{"compound": "1T-chromium ditelluride", "system": "cell parameters taken from NbTe2", "method": "PBEsol+DMFT", "largest lasting moment of a d shell in the paramagnet [μB]": 3.077, "largest instantaneous moment of a d shell [μB]": 3.352}
{"compound": "vanadium monoselenide (VSe)", "space_group": "P6_3/mmc, no. 194", "system": "(0001) in-plane biaxial strain of -1%", "method": "r²SCAN", "remark": "not the ground state", "lattice constant a [Å]": 3.751, "lattice constant c [Å]": 6.248, "density [g/cm³]": 5.667, "mean distance to the nearest neighbour [Å]": 2.670, "shortest distance from V to its first shell of neighbours [Å]": 2.670, "longest distance from V to its first shell of neighbours [Å]": 3.124, "expt.": "unstrained VSe (NiAs type, P63/mmc): a = 3.66, c = 5.95 Å"}
{"compound": "AlZnCuBa", "space_group": "R3m, no. 160", "method": "HSE", "calculated band gap [eV]": 0.00}
{"compound": "CrHf3N4", "space_group": "R-3m, no. 166", "method": "GGA-PBEsol", "density [g/cm³]": 12.64, "mean distance to the nearest neighbour [Å]": 2.179, "lattice constant a [Å]": 3.148, "lattice constant c [Å]": 29.56, "mean distance from the Hf site to its 6 nearest neighbours [Å]": 2.227}
{"compound": "In3Ga2P5", "space_group": "C2", "method": "r²SCAN", "lattice constant a [Å]": 12.74, "lattice constant b [Å]": 5.724, "lattice constant c [Å]": 9.015, "density [g/cm³]": 4.539, "mean distance to the nearest neighbour [Å]": 2.422, "β of the conventional cell [°]": 134.7}
{"compound": "MoSi3C4", "space_group": "Pmm2, no. 25", "system": "Pmm2 atomic arrangement", "method": "HSE", "calculated band gap [eV]": 0.00}
{"compound": "Al3GaAs4", "space_group": "R3m, no. 160", "system": "(0001) in-plane biaxial strain of -3%", "method": "HSEsol", "calculated smallest direct gap [eV]": 2.273, "expt.": "unstrained Ga0.25Al0.75As (alloy, F-43m): smallest direct gap 2.42 eV (300 K, Schottky barrier photoresponse)"}
{"compound": "AlKSiO4", "space_group": "I-4, no. 82", "system": "(001) in-plane biaxial strain of -1.5%", "method": "GGA-PBEsol", "onset of strong absorption (10 per μm) [eV]": 6.674, "reflectance at 589 nm [%]": 5.200, "refractive index at 589 nm": 1.591, "extinction coefficient at 589 nm": 0.000, "refractive index at 193 nm": 1.901, "extinction coefficient at 193 nm": 0.110, "expt.": "unstrained AlKSiO4 (kaliophilite): refractive index 1.532 (at 589 nm)"}
{"compound": "Cu2MnSnS4", "space_group": "Aem2", "system": "on the lattice of Cu2HgSnS4", "method": "GGA-PBEsol", "net magnetic moment [μB per atom]": 0.53, "expt.": "unstrained Cu2MnSnS4 (I-42m): saturation moment per atom 0.5875 μB (in a saturating field, 1.4 K, vibrating-sample magnetometry)"}
{"compound": "BaAs2O6", "space_group": "C2/c, no. 15", "system": "ε = +1.5% along [001], all other strain components zero", "method": "r²SCAN", "mean electron effective mass [electron masses]": 0.51}
{"compound": "AuAgNi6", "space_group": "P4/mmm, no. 123", "system": "ferromagnetic order", "method": "optB86b-vdW", "density of states within about 0.2 eV of the Fermi level [states/eV per atom]": 1.496, "spin polarisation near the Fermi level [%]": -74.15, "largest spin moment on one atom [μB]": 0.541}
{"compound": "Pb4H6Cl10Si4", "space_group": "P-1", "method": "rVV10", "volume [Å³ per atom]": 25.2}
{"compound": "GaRuMg", "space_group": "Amm2, no. 38", "method": "GGA-PBEsol", "remark": "without LO-TO splitting", "highest zone-center phonon frequency [cm⁻¹]": 365}
{"compound": "Sn2AgCa", "space_group": "P4/nmm, no. 129", "method": "vdW-DF-cx", "volume [Å³ per atom]": 24.0}
{"compound": "In3Co3Pd2", "space_group": "P-62m, no. 189", "method": "MACE-MPA-0 (machine-learned potential)", "volume [Å³ per atom]": 17.1}
{"compound": "Cd2MgCl6", "space_group": "C2/m, no. 12", "method": "rVV10", "calculated band gap [eV]": 3.35}